Relaxed structures from a DFT study of Ba on Zn's site in ZnS (F-43m)

They can include metastable forms and reference structures, such as a clean host or a free molecule. Learned potentials proposed many of the starting structures, and made any amorphous part.

A periodic cell (BaS27Zn26), relaxed in r2SCAN with forces of up to 0.28 eV/Å left:
54
Lattice="-8.0852 0 8.0852 0 8.0852 8.0852 -8.0852 8.0852 0" pbc="T T T"
Zn -2.757 0.07 2.747
Zn -5.407 2.749 2.689
Zn -8.116 5.317 2.811
S -4.046 4.073 4.039
S -6.76 6.768 4.024
S -9.447 9.476 4.037
Zn -5.327 0.061 5.316
Zn -8.071 2.723 5.402
Zn -2.698 2.744 5.395
Zn -10.79 5.414 5.379
Zn -5.401 5.436 5.374
Zn -8.108 8.121 5.383
S -6.735 4.084 6.727
S -9.439 6.758 6.736
S -4.05 6.755 6.738
S -6.749 9.441 6.743
S -12.139 9.468 6.729
S -9.43 12.186 6.743
Zn -10.765 2.717 8.102
Zn -5.391 2.752 8.061
Zn -13.355 5.298 8.058
Zn -2.809 5.336 8.088
Zn -8.089 5.423 8.087
Zn -10.79 8.118 8.068
Zn -5.391 8.113 8.095
Zn -8.094 10.806 8.076
Ba -7.954 15.747 8.196
S -9.453 4.086 9.441
S -12.154 6.762 9.409
S -6.735 6.754 9.436
S -9.427 9.44 9.422
S -4.054 9.474 9.443
S -12.168 12.089 9.447
S -6.758 12.185 9.416
S -14.641 9.654 9.616
S -9.822 14.476 9.809
Zn -8.117 2.749 10.776
Zn -10.8 5.44 10.776
Zn -5.383 5.407 10.787
Zn -13.434 8.133 10.824
Zn -8.079 8.108 10.78
Zn -10.784 10.786 10.776
S -9.43 6.753 12.13
S -12.109 9.443 12.149
S -6.735 9.464 12.123
S -14.81 12.083 12.081
S -12.121 14.844 12.119
S -9.456 12.071 12.185
Zn -8.083 5.324 13.359
Zn -10.792 8.116 13.466
Zn -13.481 10.788 13.472
S -14.416 14.443 14.406
S -9.537 9.565 14.717
S -12.061 12.064 14.799

A periodic cell (BaS27Zn26, charge +2), relaxed in r2SCAN:
54
Lattice="-8.0852 0 8.0852 0 8.0852 8.0852 -8.0852 8.0852 0" pbc="T T T"
Zn -2.596 2.601 0.051
Zn -0.048 2.602 2.597
Zn -2.699 0.383 2.697
Zn -5.424 2.936 2.657
Zn -8.185 5.389 2.916
S -4.037 4.172 4.039
S -6.773 6.78 4.064
S -9.458 9.531 4.158
Zn -5.322 0.624 5.323
Zn -2.656 2.935 5.424
Zn -5.417 5.459 5.416
Zn -8.118 8.094 5.432
Zn -5.387 10.666 5.386
Zn -8.118 2.699 5.487
Zn -10.717 5.262 5.492
S -6.741 4.071 6.742
S -9.457 6.722 6.748
S -4.068 6.783 6.773
S -6.776 9.444 6.773
S -12.011 9.618 6.789
S -9.35 12.37 6.782
Ba -7.937 15.17 7.947
Zn -5.482 2.704 8.118
Zn -13.116 5.238 8.072
Zn -8.094 5.391 8.095
Zn -10.73 8.136 8.074
Zn -5.439 8.098 8.115
Zn -8.07 10.864 8.07
Zn -2.918 5.393 8.181
S -12.117 6.799 9.389
S -14.838 9.387 9.406
S -9.401 9.502 9.403
S -6.781 12.371 9.355
S -9.447 4.052 9.451
S -6.745 6.723 9.46
S -4.161 9.531 9.46
S -12.191 12.027 9.468
S -9.988 14.622 9.986
Zn -5.491 5.264 10.72
Zn -8.074 8.136 10.729
Zn -10.758 5.474 10.758
Zn -13.506 8.128 10.781
Zn -10.798 10.739 10.798
S -6.788 9.617 12.014
S -14.813 11.912 12.036
S -9.389 6.802 12.117
S -12.117 9.37 12.121
S -9.465 12.023 12.194
S -12.432 14.593 12.439
Zn -8.077 5.241 13.115
Zn -10.78 8.129 13.511
S -13.96 14.584 13.964
S -9.403 9.381 14.847
S -12.031 11.908 14.812

A periodic cell (BaS27Zn26, charge +1, atomic moments summing to 0.7 μB), relaxed in r2SCAN:
54
Lattice="-8.0852 0 8.0852 0 8.0852 8.0852 -8.0852 8.0852 0" pbc="T T T"
Zn -5.418 2.846 2.668
Zn -2.812 0.232 2.803
Zn -8.146 5.313 2.902
S -4.047 4.132 4.039
S -6.772 6.781 4.039
S -9.446 9.525 4.091
Zn -5.28 0.232 5.277
Zn -2.673 2.854 5.411
Zn -10.758 5.372 5.412
Zn -5.412 5.45 5.394
Zn -8.112 8.127 5.404
Zn -5.382 10.753 5.376
Zn -8.071 2.659 5.462
S -6.738 4.073 6.727
S -9.438 6.75 6.732
S -12.076 9.527 6.726
S -6.761 9.47 6.749
S -4.058 6.777 6.757
S -9.393 12.306 6.778
Zn -13.268 5.314 8.025
Zn -10.709 2.661 8.099
Zn -5.442 2.701 8.063
Zn -2.887 5.349 8.134
Zn -8.089 5.407 8.081
Zn -10.765 8.127 8.06
Zn -5.417 8.124 8.097
Zn -8.094 10.842 8.075
Ba -8.013 15.343 8.161
S -9.443 4.072 9.432
S -6.737 6.747 9.432
S -12.129 6.779 9.4
S -9.418 9.471 9.41
S -4.102 9.519 9.437
S -6.784 12.293 9.386
S -14.787 9.491 9.464
S -12.198 12.039 9.457
S -9.971 14.508 9.972
Zn -8.107 2.697 10.726
Zn -10.775 5.448 10.76
Zn -5.417 5.375 10.754
Zn -13.474 8.14 10.78
Zn -8.072 8.122 10.754
Zn -10.794 10.753 10.789
S -9.412 6.777 12.114
S -12.117 9.4 12.139
S -6.732 9.517 12.069
S -14.8 12.038 12.056
S -12.127 14.792 12.128
S -9.458 12.014 12.218
Zn -8.035 5.348 13.284
Zn -10.761 8.125 13.496
S -14.283 14.51 14.287
S -9.419 9.419 14.839
S -12.037 12.014 14.798

A periodic cell (BaS27Zn26, charge +1, atomic moments summing to 0.7 μB), relaxed in r2SCAN with forces of up to 0.42 eV/Å left:
54
Lattice="-8.0852 0 8.0852 0 8.0852 8.0852 -8.0852 8.0852 0" pbc="T T T"
Zn -2.589 2.605 0.017
Zn -5.402 2.805 2.671
Zn -2.804 0.196 2.812
Zn -8.138 5.242 2.924
S -4.036 4.095 4.038
S -6.761 6.742 4.022
S -9.431 9.488 4.095
Zn -5.269 0.193 5.277
Zn -2.664 2.82 5.415
Zn -10.738 5.326 5.416
Zn -5.397 5.419 5.39
Zn -8.089 8.092 5.401
Zn -5.371 10.721 5.379
Zn -8.048 2.602 5.487
S -6.724 4.046 6.73
S -9.426 6.717 6.727
S -12.066 9.486 6.729
S -4.041 6.735 6.76
S -6.748 9.435 6.754
S -9.382 12.269 6.781
Zn -13.234 5.246 8.011
Zn -5.407 2.695 8.062
Zn -2.851 5.329 8.141
Zn -8.077 5.385 8.083
Zn -10.756 8.087 8.063
Zn -5.401 8.085 8.094
Zn -8.086 10.804 8.081
Ba -7.904 15.32 8.217
S -9.432 4.045 9.43
S -12.141 6.744 9.391
S -6.718 6.71 9.437
S -9.407 9.426 9.412
S -4.087 9.476 9.438
S -6.766 12.249 9.388
S -14.719 9.521 9.521
S -12.163 12.013 9.462
S -9.941 14.487 9.98
Zn -8.1 2.69 10.744
Zn -10.778 5.417 10.752
Zn -13.434 8.122 10.813
Zn -8.062 8.079 10.757
Zn -10.775 10.714 10.792
Zn -13.489 13.414 10.756
S -9.408 6.732 12.108
S -6.719 9.474 12.069
S -14.791 12.012 12.076
S -12.113 14.745 12.135
S -12.081 9.371 12.166
S -9.44 11.948 12.243
Zn -8.032 5.327 13.303
Zn -10.733 8.08 13.511
S -14.277 14.488 14.304
S -12.001 11.951 14.798
S -9.383 9.348 14.861

A periodic cell (BaS27Zn26), relaxed in r2SCAN:
54
Lattice="-8.0852 0 8.0852 0 8.0852 8.0852 -8.0852 8.0852 0" pbc="T T T"
Ba -7.692 7.679 0.376
S -4.073 4.078 4.013
S -6.78 6.77 3.993
S -9.465 9.463 4.015
Zn -5.354 0.057 5.3
Zn -2.726 2.736 5.361
Zn -5.424 5.43 5.356
Zn -8.125 8.12 5.37
S -6.754 4.073 6.71
S -9.452 6.753 6.723
S -4.073 6.753 6.712
S -6.767 9.448 6.72
S -12.153 9.459 6.709
S -9.46 12.16 6.714
Zn -5.365 2.783 8.034
Zn -2.793 5.36 8.039
Zn -10.729 2.651 8.077
Zn -8.095 5.416 8.073
Zn -10.8 8.118 8.056
Zn -5.416 8.102 8.07
Zn -8.116 10.806 8.057
S -9.459 4.075 9.418
S -6.74 6.74 9.426
S -12.177 6.773 9.401
S -9.446 9.444 9.411
S -4.08 9.463 9.415
S -12.135 12.125 9.426
S -6.777 12.192 9.392
S -14.492 9.808 9.759
S -9.82 14.512 9.753
Zn -5.425 10.835 10.743
Zn -8.138 2.782 10.802
Zn -10.812 5.431 10.751
Zn -5.392 5.389 10.782
Zn -8.09 8.1 10.758
Zn -2.792 8.144 10.809
Zn -10.795 10.792 10.766
Zn -13.368 8.146 10.898
Zn -8.165 13.379 10.889
S -9.45 6.752 12.099
S -6.749 9.464 12.093
S -14.833 12.119 12.119
S -12.133 14.835 12.118
S -12.044 9.449 12.213
S -9.457 12.045 12.205
Zn -8.124 5.361 13.385
Zn -10.725 8.106 13.531
Zn -8.093 10.742 13.518
Zn -13.488 10.795 13.462
Zn -10.799 13.491 13.461
S -14.478 14.491 14.433
S -12.045 12.04 14.803
S -9.391 9.415 14.862
Zn -13.355 13.371 16.106

A periodic cell (BaS64Zn63), relaxed in r2SCAN:
128
Lattice="-10.7802 0 10.7802 0 10.7802 10.7802 -10.7802 10.7802 0" pbc="T T T"
Zn -2.737 2.734 0.001
Zn -5.353 5.348 0.024
Zn -5.394 2.694 2.7
Zn -8.084 5.389 2.696
Zn -2.696 5.392 2.698
Zn -5.389 8.081 2.694
Zn -0.004 2.76 2.759
S -4.043 4.039 4.044
S -6.738 6.735 4.043
S -9.438 9.424 4.031
S -12.134 12.122 4.039
Zn -5.389 0.018 5.391
Zn -8.081 2.694 5.388
Zn -2.699 2.694 5.394
Zn -10.756 5.348 5.427
Zn -5.389 5.388 5.391
Zn -0.027 5.363 5.378
Zn -8.086 8.081 5.391
Zn -2.695 8.08 5.388
Zn -5.378 10.747 5.402
Zn -10.784 10.776 5.39
Zn -8.082 13.471 5.393
S -6.736 4.039 6.738
S -9.427 6.733 6.742
S -4.042 6.734 6.739
S -12.128 9.425 6.736
S -6.742 9.419 6.742
S -14.82 12.128 6.741
S -9.434 12.119 6.736
S -12.136 14.812 6.745
Zn -10.78 2.734 8.045
Zn -2.742 10.779 8.038
Zn -5.386 2.694 8.083
Zn -8.082 5.392 8.085
Zn -2.696 5.388 8.085
Zn -10.781 8.082 8.087
Zn -5.393 8.08 8.086
Zn -13.475 10.777 8.085
Zn -8.085 10.778 8.087
Zn -10.779 13.472 8.087
Zn -5.387 13.464 8.084
S -9.427 4.039 9.43
S -12.126 6.73 9.435
S -6.737 6.732 9.43
S -14.824 9.424 9.432
S -9.431 9.426 9.435
S -4.039 9.418 9.438
S -17.522 12.122 9.427
S -12.126 12.121 9.435
S -6.735 12.119 9.437
S -14.816 14.813 9.426
S -9.431 14.82 9.434
S -12.125 17.526 9.434
Zn -8.02 2.763 10.777
Zn -10.779 5.385 10.782
Zn -5.397 5.369 10.756
Zn -13.474 8.082 10.78
Zn -8.083 8.08 10.783
Zn -16.171 10.776 10.777
Zn -10.779 10.776 10.782
Zn -5.389 10.774 10.786
Zn -13.474 13.472 10.782
Zn -8.085 13.472 10.781
Zn -10.78 16.168 10.78
Zn -13.579 18.762 10.791
Ba -10.69 21.32 10.858
S -12.132 4.039 12.134
S -14.82 6.733 12.133
S -9.431 6.729 12.13
S -17.53 9.423 12.123
S -12.126 9.426 12.13
S -6.734 9.424 12.132
S -14.824 12.119 12.126
S -9.431 12.121 12.13
S -4.042 12.122 12.138
S -12.126 14.82 12.129
S -6.74 14.815 12.136
S -17.473 14.853 12.139
S -14.889 17.435 12.147
S -9.434 17.532 12.126
S -19.945 12.4 12.395
S -12.488 19.856 12.487
Zn -10.778 8.08 13.477
Zn -13.474 10.778 13.476
Zn -8.083 10.776 13.478
Zn -16.167 13.472 13.478
Zn -10.78 13.472 13.476
Zn -13.488 16.148 13.491
Zn -18.863 16.165 13.477
Zn -16.178 18.85 13.483
Zn -18.784 10.794 13.556
Zn -2.793 10.777 13.572
Zn -10.803 18.747 13.594
S -12.131 6.732 14.823
S -14.819 9.419 14.819
S -9.428 9.423 14.826
S -12.123 12.119 14.826
S -6.738 12.128 14.823
S -14.824 14.8 14.833
S -9.425 14.815 14.82
S -17.515 17.496 14.823
S -17.459 12.127 14.881
S -20.201 14.851 14.864
S -12.145 17.421 14.91
S -14.883 20.185 14.888
Zn -10.775 10.774 16.172
Zn -13.476 13.465 16.173
Zn -16.169 16.158 16.171
Zn -18.855 18.847 16.16
Zn -13.484 18.849 16.183
S -20.192 17.43 17.446
S -12.122 9.417 17.522
S -14.848 12.118 17.492
S -9.423 12.121 17.52
S -17.506 14.799 17.515
S -12.137 14.827 17.503
S -14.817 17.492 17.521
S -17.452 20.184 17.455
Zn -21.547 18.757 18.755
Zn -18.767 21.556 18.766
Zn -18.849 16.148 18.851
Zn -13.473 16.163 18.868
Zn -16.156 18.848 18.855
S -19.849 19.849 19.847
S -12.311 12.307 20.031
S -14.838 14.827 20.203
S -17.429 17.419 20.195
Zn -18.746 18.746 21.537

A periodic cell (BaS64Zn63, charge +2), relaxed in r2SCAN:
128
Lattice="-10.7802 0 10.7802 0 10.7802 10.7802 -10.7802 10.7802 0" pbc="T T T"
Zn -2.684 2.647 0.05
Zn -5.28 5.26 0.069
Zn -0.051 2.648 2.683
Zn -5.432 2.746 2.723
Zn -2.705 5.388 2.705
Zn -8.094 5.493 2.671
Zn -10.861 8.11 2.816
Zn -2.872 0.044 2.871
S -6.747 6.805 4.031
S -9.45 9.467 4.049
S -4.074 4.071 4.073
S -12.19 12.145 4.097
Zn -5.324 0.265 5.323
Zn -8.101 2.884 5.337
Zn -0.069 5.26 5.281
Zn -2.725 2.746 5.432
Zn -10.79 5.429 5.433
Zn -5.388 5.476 5.388
Zn -13.488 8.093 5.444
Zn -8.096 8.132 5.4
Zn -10.808 10.805 5.405
Zn -5.391 10.778 5.391
Zn -8.091 13.441 5.377
S -6.739 4.133 6.739
S -9.437 6.777 6.744
S -4.031 6.805 6.747
S -6.744 9.457 6.743
S -9.444 12.132 6.747
S -12.141 9.445 6.756
S -14.845 12.181 6.822
S -12.153 14.846 6.78
Zn -8.038 0.651 8.037
Zn -10.869 2.792 8.13
Zn -5.337 2.884 8.101
Zn -13.476 5.366 8.129
Zn -8.109 5.451 8.109
Zn -2.672 5.492 8.093
Zn -10.789 8.095 8.105
Zn -5.401 8.132 8.095
Zn -13.465 10.783 8.111
Zn -8.096 10.788 8.095
Zn -5.378 13.44 8.091
Zn -10.789 13.472 8.088
Zn -8.068 16.041 8.068
Zn -16.051 7.942 8.169
S -9.443 4.077 9.443
S -12.14 6.741 9.446
S -6.744 6.777 9.437
S -14.834 9.425 9.44
S -9.443 9.444 9.442
S -4.049 9.466 9.449
S -12.137 12.142 9.446
S -6.748 12.132 9.444
S -12.049 17.684 9.438
S -17.422 12.315 9.507
S -9.451 14.819 9.451
S -14.766 14.94 9.464
Ba -10.449 20.726 10.453
Zn -10.805 5.395 10.803
Zn -5.433 5.43 10.79
Zn -13.465 8.087 10.8
Zn -8.108 8.096 10.787
Zn -16.126 10.814 10.776
Zn -10.784 10.788 10.783
Zn -5.406 10.802 10.806
Zn -13.452 13.526 10.78
Zn -8.088 13.472 10.788
Zn -10.755 16.222 10.754
Zn -8.13 2.794 10.868
Zn -18.444 7.836 10.872
Zn -2.816 8.11 10.86
S -9.439 17.684 12.048
S -12.147 4.04 12.146
S -14.825 6.741 12.14
S -9.446 6.741 12.14
S -12.133 9.447 12.133
S -6.756 9.445 12.141
S -17.511 9.49 12.11
S -9.446 12.142 12.137
S -20.198 12.166 12.145
S -14.803 12.167 12.113
S -12.105 14.897 12.105
S -4.098 12.145 12.189
S -6.78 14.847 12.153
S -17.506 14.857 12.155
S -14.874 17.504 12.167
S -12.426 20.12 12.425
Zn -8.13 5.367 13.475
Zn -16.142 8.118 13.485
Zn -10.8 8.087 13.465
Zn -5.445 8.092 13.487
Zn -13.461 10.823 13.461
Zn -8.112 10.783 13.465
Zn -18.893 10.855 13.505
Zn -16.171 13.483 13.474
Zn -10.78 13.526 13.451
Zn -13.483 16.177 13.483
S -12.14 6.741 14.826
S -9.439 9.425 14.834
S -14.806 9.47 14.806
S -17.493 12.122 14.821
S -12.113 12.167 14.803
S -6.822 12.182 14.845
S -20.227 14.749 14.788
S -14.814 14.811 14.814
S -9.464 14.94 14.766
S -17.516 17.463 14.811
S -12.167 17.504 14.875
S -14.993 20.191 14.993
Zn -8.168 7.943 16.052
Zn -13.486 8.118 16.141
Zn -10.777 10.813 16.125
Zn -13.474 13.482 16.17
Zn -16.167 16.125 16.167
S -9.507 12.315 17.422
S -20.189 17.303 17.394
S -12.11 9.49 17.511
S -14.821 12.122 17.494
S -17.496 14.761 17.496
S -12.154 14.856 17.506
S -14.811 17.463 17.516
S -17.737 19.944 17.74
Zn -10.874 7.836 18.444
Zn -13.505 10.855 18.893
S -19.226 19.974 19.227
S -12.145 12.163 20.2
S -14.788 14.748 20.227
S -17.393 17.302 20.189

A periodic cell (BaS64Zn63, charge +1, atomic moments summing to 0.7 μB), relaxed in r2SCAN:
128
Lattice="-10.7802 0 10.7802 0 10.7802 10.7802 -10.7802 10.7802 0" pbc="T T T"
Zn -2.699 2.704 0.003
Zn -5.335 5.333 0.019
Zn -5.409 2.729 2.696
Zn -8.097 5.423 2.684
Zn -2.846 0.084 2.844
Zn -10.832 7.963 2.873
S -4.048 4.054 4.045
S -6.745 6.749 4.035
S -9.452 9.429 4.033
S -12.141 12.142 4.062
Zn -0.021 5.339 5.337
Zn -5.39 0.07 5.391
Zn -8.084 2.729 5.372
Zn -2.698 2.732 5.407
Zn -10.761 5.333 5.446
Zn -5.392 5.406 5.388
Zn -8.091 8.084 5.395
Zn -5.387 10.742 5.394
Zn -10.798 10.774 5.4
Zn -8.088 13.444 5.387
S -6.735 4.054 6.733
S -9.435 6.733 6.739
S -4.039 6.75 6.741
S -12.139 9.417 6.739
S -6.748 9.423 6.745
S -14.816 12.146 6.744
S -9.442 12.114 6.742
S -12.129 14.841 6.756
Zn -7.936 0.084 7.935
Zn -10.778 2.703 8.082
Zn -5.373 2.732 8.082
Zn -8.086 5.394 8.085
Zn -2.687 5.426 8.094
Zn -10.786 8.075 8.091
Zn -5.397 8.084 8.089
Zn -13.477 10.78 8.084
Zn -8.094 10.773 8.093
Zn -5.385 13.439 8.088
Zn -10.784 13.472 8.085
Zn -8.064 16.118 8.058
S -9.427 4.04 9.426
S -12.132 6.716 9.429
S -6.742 6.733 9.433
S -14.821 9.417 9.422
S -9.437 9.418 9.437
S -4.04 9.428 9.448
S -17.498 12.142 9.42
S -12.128 12.12 9.433
S -6.743 12.114 9.442
S -14.805 14.841 9.432
S -9.434 14.825 9.434
S -12.104 17.597 9.457
Zn -18.688 7.963 10.729
Zn -8.071 2.72 10.774
Zn -5.444 5.339 10.76
Zn -10.78 5.381 10.781
Zn -2.867 7.977 10.823
Zn -13.47 8.075 10.775
Zn -8.091 8.075 10.786
Zn -16.161 10.775 10.763
Zn -10.781 10.772 10.78
Zn -5.403 10.772 10.797
Zn -13.475 13.472 10.776
Zn -8.087 13.471 10.783
Zn -10.783 16.172 10.778
Ba -10.741 20.954 10.82
S -12.135 4.04 12.134
S -14.822 6.733 12.126
S -9.429 6.717 12.132
S -17.528 9.429 12.109
S -12.124 9.418 12.124
S -6.74 9.415 12.141
S -14.819 12.115 12.119
S -9.433 12.118 12.127
S -4.065 12.139 12.141
S -17.509 14.8 12.139
S -12.127 14.825 12.127
S -6.756 14.839 12.127
S -9.46 17.597 12.101
S -20.091 12.26 12.25
S -14.927 17.403 12.17
S -12.612 19.843 12.608
Zn -10.786 2.719 13.489
Zn -13.476 5.394 13.474
Zn -16.166 8.084 13.47
Zn -10.775 8.075 13.47
Zn -18.831 10.807 13.509
Zn -13.467 10.773 13.466
Zn -8.084 10.779 13.477
Zn -16.174 13.444 13.473
Zn -10.778 13.471 13.473
Zn -18.872 16.136 13.469
Zn -13.503 16.118 13.497
Zn -16.208 18.838 13.498
S -12.128 6.733 14.819
S -14.815 9.423 14.813
S -9.42 9.415 14.821
S -12.118 12.114 14.818
S -6.744 12.144 14.817
S -20.203 14.8 14.831
S -14.833 14.766 14.835
S -9.434 14.839 14.805
S -17.517 17.459 14.823
S -17.487 12.103 14.854
S -12.174 17.396 14.931
S -14.91 20.172 14.912
Zn -18.842 18.837 16.133
Zn -13.472 8.084 16.163
Zn -10.763 10.772 16.158
Zn -13.473 13.439 16.175
Zn -16.169 16.123 16.172
Zn -13.496 18.837 16.21
S -20.171 17.402 17.413
S -17.428 20.172 17.431
S -12.112 9.428 17.522
S -14.843 12.099 17.498
S -9.419 12.139 17.496
S -17.506 14.766 17.508
S -12.134 14.789 17.518
S -14.819 17.459 17.521
Zn -10.737 7.976 18.695
Zn -13.495 10.801 18.846
Zn -16.131 18.837 18.845
Zn -13.467 16.13 18.874
S -19.733 19.844 19.73
S -12.214 12.215 20.128
S -14.822 14.789 20.207
S -17.411 17.396 20.167

A periodic cell (BaS64Zn63), relaxed in r2SCAN with forces of up to 0.11 eV/Å left:
128
Lattice="-10.7802 0 10.7802 0 10.7802 10.7802 -10.7802 10.7802 0" pbc="T T T"
Zn -2.705 2.71 0.013
Zn -5.344 5.344 0.031
Ba -10.567 10.539 0.215
Zn -5.389 2.692 2.703
Zn -8.08 5.385 2.701
Zn -2.691 5.391 2.704
Zn -5.386 8.081 2.701
Zn -13.566 10.774 2.794
S -4.038 4.037 4.049
S -6.735 6.733 4.046
S -9.43 9.429 4.03
S -12.124 12.124 4.041
Zn -5.382 0.015 5.398
Zn -8.078 2.691 5.391
Zn -10.75 5.343 5.438
Zn -5.385 5.386 5.396
Zn -0.015 5.383 5.398
Zn -13.479 8.067 5.413
Zn -8.079 8.081 5.395
Zn -2.691 8.08 5.392
Zn -10.777 10.777 5.395
Zn -5.344 10.752 5.437
Zn -13.473 13.474 5.398
S -6.732 4.037 6.742
S -9.42 6.736 6.748
S -4.038 6.732 6.743
S -12.121 9.426 6.741
S -6.735 9.421 6.747
S -14.813 12.128 6.747
S -9.427 12.121 6.741
S -12.129 14.813 6.747
Zn -18.767 10.775 7.993
Zn -10.774 18.768 7.993
Zn -10.768 2.709 8.077
Zn -13.462 5.378 8.1
Zn -8.076 5.391 8.09
Zn -16.148 8.067 8.081
Zn -10.776 8.083 8.092
Zn -5.388 8.08 8.09
Zn -13.47 10.777 8.09
Zn -8.08 10.779 8.092
Zn -2.706 10.773 8.075
Zn -16.162 13.474 8.087
Zn -10.776 13.471 8.09
Zn -5.367 13.466 8.101
Zn -13.473 16.164 8.088
S -9.414 4.04 9.443
S -12.118 6.731 9.444
S -6.731 6.733 9.435
S -14.82 9.426 9.439
S -9.425 9.426 9.44
S -4.037 9.415 9.443
S -17.52 12.124 9.436
S -12.121 12.12 9.44
S -6.727 12.119 9.442
S -14.813 14.813 9.432
S -9.427 14.819 9.439
S -12.123 17.519 9.437
Zn -10.77 5.387 10.791
Zn -5.383 5.383 10.766
Zn -13.47 8.083 10.784
Zn -8.078 8.081 10.787
Zn -16.166 10.778 10.783
Zn -10.774 10.775 10.787
Zn -5.383 10.773 10.791
Zn -13.471 13.471 10.785
Zn -8.081 13.47 10.783
Zn -18.766 13.569 10.788
Zn -10.777 16.166 10.784
Zn -13.567 18.768 10.788
S -12.118 4.04 12.147
S -14.814 6.736 12.14
S -9.422 6.731 12.139
S -17.531 9.429 12.13
S -12.122 9.426 12.135
S -6.728 9.423 12.139
S -14.82 12.121 12.133
S -9.427 12.12 12.134
S -4.037 12.119 12.146
S -12.122 14.819 12.134
S -6.736 14.812 12.14
S -9.43 17.531 12.13
S -17.443 14.873 12.158
S -14.874 17.442 12.155
S -19.865 12.475 12.475
S -12.478 19.86 12.482
Zn -10.774 8.081 13.483
Zn -13.47 10.779 13.481
Zn -8.079 10.775 13.482
Zn -16.145 13.482 13.497
Zn -10.778 13.47 13.48
Zn -13.48 16.148 13.497
Zn -18.852 16.172 13.489
Zn -16.169 18.854 13.488
Zn -18.743 10.805 13.597
Zn -21.552 13.569 13.575
Zn -10.802 18.742 13.599
S -12.126 6.733 14.829
S -14.814 9.421 14.825
S -9.423 9.423 14.833
S -12.12 12.12 14.833
S -6.732 12.125 14.829
S -9.421 14.812 14.825
S -17.504 17.505 14.836
S -17.421 12.138 14.92
S -14.805 14.806 14.854
S -20.183 14.873 14.898
S -12.136 17.419 14.921
S -14.873 20.186 14.897
Zn -10.771 10.773 16.177
Zn -18.844 13.481 16.196
Zn -13.461 13.465 16.195
Zn -16.162 16.164 16.18
Zn -18.853 18.854 16.172
S -12.118 9.415 17.524
S -14.813 12.118 17.53
S -9.415 12.118 17.524
S -17.487 14.806 17.536
S -12.117 14.814 17.532
S -20.186 17.443 17.467
S -14.806 17.49 17.535
S -17.444 20.186 17.467
Zn -18.845 16.148 18.86
S -19.86 19.861 19.862
S -12.237 12.24 20.105
S -14.81 14.815 20.225
S -17.42 17.419 20.203
Zn -18.742 18.743 21.537

A periodic cell (BaS64Zn63, charge +1, atomic moments summing to 0.7 μB), relaxed in r2SCAN:
128
Lattice="-10.7802 0 10.7802 0 10.7802 10.7802 -10.7802 10.7802 0" pbc="T T T"
Zn -2.695 2.699 0.006
Zn -5.33 5.328 0.028
Zn -5.399 2.721 2.701
Zn -8.089 5.413 2.691
Zn -2.834 0.07 2.84
Zn -10.827 7.953 2.874
S -4.042 4.05 4.048
S -6.739 6.743 4.041
S -9.447 9.427 4.03
S -12.135 12.139 4.063
Zn -0.012 5.346 5.349
Zn -5.387 0.069 5.395
Zn -8.079 2.721 5.383
Zn -2.692 2.726 5.409
Zn -5.388 5.396 5.393
Zn -13.489 8.056 5.436
Zn -8.086 8.081 5.394
Zn -5.375 10.733 5.404
Zn -10.79 10.774 5.4
Zn -8.081 13.446 5.39
Zn -10.749 5.327 5.45
S -6.732 4.049 6.739
S -9.429 6.732 6.742
S -4.037 6.744 6.743
S -12.132 9.42 6.742
S -6.744 9.416 6.748
S -14.812 12.145 6.748
S -9.437 12.115 6.742
S -12.124 14.837 6.757
Zn -7.94 0.073 7.947
Zn -10.774 2.698 8.085
Zn -5.37 2.726 8.087
Zn -8.082 5.393 8.086
Zn -2.684 5.417 8.095
Zn -16.125 8.057 8.072
Zn -10.782 8.075 8.092
Zn -5.394 8.078 8.091
Zn -13.474 10.781 8.087
Zn -8.089 10.772 8.093
Zn -5.378 13.434 8.091
Zn -10.779 13.473 8.087
Zn -8.055 16.12 8.065
S -9.421 4.039 9.43
S -12.127 6.716 9.432
S -6.737 6.728 9.438
S -14.818 9.42 9.428
S -9.433 9.42 9.438
S -17.495 12.14 9.424
S -12.124 12.123 9.436
S -6.738 12.11 9.445
S -14.803 14.836 9.436
S -9.431 14.825 9.438
S -4.038 9.419 9.451
S -12.103 17.581 9.456
Zn -18.687 7.955 10.735
Zn -8.046 2.739 10.778
Zn -5.43 5.346 10.767
Zn -10.775 5.381 10.783
Zn -2.844 7.978 10.818
Zn -13.467 8.075 10.777
Zn -8.086 8.076 10.786
Zn -16.161 10.774 10.77
Zn -10.777 10.774 10.782
Zn -5.399 10.767 10.798
Zn -13.473 13.473 10.781
Zn -8.084 13.47 10.783
Zn -10.779 16.169 10.781
Ba -10.683 21.001 10.876
S -12.129 4.04 12.138
S -14.818 6.732 12.13
S -9.426 6.722 12.134
S -17.528 9.427 12.113
S -12.121 9.419 12.127
S -6.736 9.415 12.144
S -14.818 12.114 12.122
S -9.43 12.12 12.131
S -4.06 12.131 12.145
S -17.494 14.815 12.148
S -12.122 14.825 12.13
S -6.751 14.83 12.133
S -9.451 17.584 12.109
S -14.91 17.411 12.173
S -20.051 12.3 12.285
S -12.594 19.835 12.601
Zn -10.779 2.738 13.51
Zn -13.474 5.394 13.478
Zn -16.166 8.081 13.473
Zn -10.773 8.076 13.475
Zn -18.813 10.81 13.526
Zn -13.466 10.772 13.47
Zn -8.081 10.779 13.48
Zn -16.169 13.445 13.479
Zn -10.777 13.469 13.477
Zn -13.496 16.119 13.505
Zn -18.865 16.152 13.474
Zn -16.197 18.842 13.501
S -12.122 6.729 14.823
S -14.811 9.416 14.815
S -9.416 9.415 14.825
S -12.114 12.109 14.822
S -6.74 12.14 14.821
S -20.192 14.815 14.845
S -14.825 14.766 14.842
S -9.426 14.829 14.81
S -17.509 17.469 14.831
S -17.471 12.102 14.868
S -12.166 17.393 14.938
S -14.9 20.174 14.916
Zn -18.839 18.843 16.144
Zn -13.469 8.078 16.167
Zn -10.761 10.767 16.163
Zn -13.468 13.434 16.181
Zn -16.163 16.125 16.177
S -20.167 17.411 17.43
S -17.426 20.175 17.442
S -12.108 9.419 17.522
S -14.829 12.09 17.51
S -9.415 12.131 17.501
S -17.498 14.767 17.515
S -12.126 14.784 17.522
S -14.811 17.458 17.53
Zn -10.739 7.98 18.716
Zn -13.485 10.785 18.854
Zn -13.458 16.124 18.88
S -19.739 19.838 19.748
S -12.206 12.208 20.133
S -14.818 14.786 20.212
S -17.404 17.396 20.174
